Within DFT-HSE06, Va_V^× (next to 4 Mo and 4 V) in cubic V3Mo (Fm-3m, no. 225) (supercell size: 32 atoms, chemical potential limit: V-rich) (remark: doubtful: it includes the strain energy of another functional's geometry) is found to have an energy of formation of 2.8 eV. orthorhombic Ag2Zn4AlGaSe8 (Amm2, no. 38) was studied in DFT-r2SCAN, where its calculated bandgap energy equals 1.4 eV. Within DFT-r2SCAN, monoclinic HfTiMoSi6 (P2, no. 3) is found to have a lattice constant a of 4.755 angstrom, a cell parameter along the b axis of 6.569 angstrom and a lattice constant c of 4.759 angstrom. Within DFT-HSE06, tetragonal tin(IV) oxide (P4_2/nmc, no. 137) is found to have a volume of 11 Å³ per atom. In the lab, SnO2 (P42/mnm) shows a volume of 11.97 Å³/atom (diffraction). Within r2SCAN+D4, the (100) facet of orthorhombic Cd2OSe (Pnma, no. 62) (12.0 Å slab) is found to have a conduction band minimum below the vacuum level of 4.7 eV. Within DFT-PBEsol, CsKI2O6 (Pm) is found to have an incompressibility of 25 GPa. P_S (next to 2 Sn and 1 Zr) in a sheet of ZrSnS2Te2 (1 out of 12) was studied in SevenNet-0 (machine-learned potential), where its substitution energy E_sub equals 1.0 eV. Ga_P^× (site 3 of 3) in rhombohedral Ga8NP7 (R3, no. 146) (32-atom supercell) was studied in DFT-r2SCAN, where its mean outward displacement of first-shell atoms from the defect site equals 0.028 angstrom and its max. displacement of host atoms equals 0.286 angstrom. Within DFT-r2SCAN, orthorhombic Cs3KRb2S6 (Imm2, no. 44) is found to have a Debye temperature from elastic wave velocities of 119.2 K. The (11-20) facet of rhombohedral Ca2AsI (R-3m, no. 166) (4.3 Å slab) was studied in DFT-HSE06, where its calculated bandgap energy equals 2.1 eV. The (100) facet of monoclinic Ga6PAs5 (C2, no. 5) (17.9 Å slab) was studied in PBEsol+D3(BJ), where its ionization potential (IP) equals 5.0 eV. Ce substituting for Ti in TiS2 (I41/amd) (1 in 8) was studied in DFT-HSE06, where its calculated widest band gap in the vicinity of the Fermi level equals 0.626 eV and its calculated HOMO-LUMO energy gap ΔE_HL equals 0.626 eV. As measured, TiS2 (P-3m1) has a band gap of 0.3 eV (give or take 0.1, an indirect gap, at an unstated temperature, by angle-resolved photoemission, on a nearly stoichiometric sample). The (110) facet of tetragonal Y2SiS (I4_1/amd, no. 141) (9.9 Å slab) was studied in DFT-HSE06, where its calculated bandgap energy equals 0.0 eV. Within DFT-HSE06, monoclinic CuGaSTe (Cc, no. 9) is found to have a minimum nearest-neighbour distance of 2.322 angstrom. Ga_Al in hexagonal YRu3AlSn (P-6m2, no. 187) (1 out of 6) was studied in PET-OMAD-S (machine-learned potential), where its substitution energy E_sub equals 0.2 eV. Within PET-OMat-S (machine-learned potential), orthorhombic CuZn3Ga (Cmcm, no. 63) is found to have a volume of 15 Å³ per atom. Within DFT-r2SCAN, tetragonal Zr5Se4 (I4/m, no. 87) is found to have a lattice constant a of 10.45 angstrom, a lattice constant c of 3.662 angstrom, a mass density of 6.407 g/cm^3, a ⟨d_NN⟩ of 2.775 angstrom and a minimum nearest-neighbour distance of 2.762 angstrom. The (11-20) facet of trigonal CsCdTlCl6 (P312, no. 149) (6.8 Å slab) was studied in HISS, where its ionization potential (IP) equals 8.9 eV. Within OFR2, S_N (site 1 of 2) in monoclinic ScHf5N6 (C2/m, no. 12) (1 out of 18) is found to have a density of states within about 0.4 eV of the Fermi energy of 0.303 states/eV per atom. Va_Sb^× in triclinic LaPt5Sb (P-1, no. 2) (42-atom supercell) was studied in BEEF-vdW, where its density of states within about 0.4 eV of the Fermi energy equals 0.609 states/eV per atom. Within SCAN+rVV10, a neutral Ge vacancy (next to 3 Hf and 6 Ti) in HfTiGe (P31m) (27-atom cell) is found to have a density of states within about 0.4 eV of the Fermi energy of 0.676 states/eV per atom. Within DFT (LDA), monoclinic Ag7AuGa2Sb (Cm, no. 8) is found to have a density of states within about 0.4 eV of the Fermi energy of 0.299 states/eV per atom. Va_Cu^× (site 3 of 3) in tetragonal La2Cu4Zn3In (P-4m2, no. 115) (30-atom host supercell, chemical potentials taken from the elemental phases) was studied in WC (remark: doubtful: it includes the strain energy of another functional's geometry), where its energy of formation equals 0.4 eV. Within r2SCAN+rVV10, monoclinic Ni5Al2Ge (C2/m, no. 12) (remark: doubtful: the average over energy may be far from the value at the Fermi level itself, and can even change the other way) is found to have a density of states within about 0.4 eV of the Fermi energy of 0.552 states/eV per atom. Within DFT-PBEsol, the (11-20) facet of rhombohedral CdHg3Se2Te2 (R3m, no. 160) (6.7 Å slab) is found to have an ionization potential (IP) of 5.1 eV. Within AM05, O_i^× in trigonal scandium sesquiselenide (P-31c, no. 163) (supercell size: 40 atoms, chemical potential limit: Se-rich) (remark: doubtful: it includes the strain energy of another functional's geometry) is found to have an energy of formation of -1.8 eV. hexagonal Sr2Mg6Zn3 (P-62m, no. 189) was studied in DFT-PBEsol (remark: without LO-TO splitting), where its ω_max(Γ) equals 251 1/cm. Within DFT (LDA), the (110) facet of tetragonal PuIn (P4/mmm, no. 123) (11.0 Å slab) is found to have a net magnetization of 2.8 μB per atom. The (11-20) facet of rhombohedral CaYSeS (R3m, no. 160) (7.9 Å slab) was studied in DFT (LDA), where its WF equals 2.9 eV. Fe_Co in rhombohedral CoAuSn6 (R-3, no. 148) (1 out of 4) was studied in DFT-r2SCAN, where its lattice constant a equals 6.422 angstrom, its lattice constant c equals 16.26 angstrom, its average of the 6 shortest interatomic distances from the doping site equals 2.612 angstrom and its relative variation of the volume per atom equals 1.034 %. Va_Cu^× in tetragonal AgCu2Zn3 (P4/mmm, no. 123) (24-atom host supercell, chemical potentials taken from the elemental phases) was studied in DFT (LDA) (remark: doubtful: it includes the strain energy of another functional's geometry), where its energy of formation equals 0.8 eV. Au_K^× in orthorhombic KNaAu2Se2 (Amm2, no. 38) (24-atom host supercell, chemical potentials taken from the elemental phases) was studied in r2SCAN+D3(BJ)-ATM, where its energy of formation equals 2.4 eV.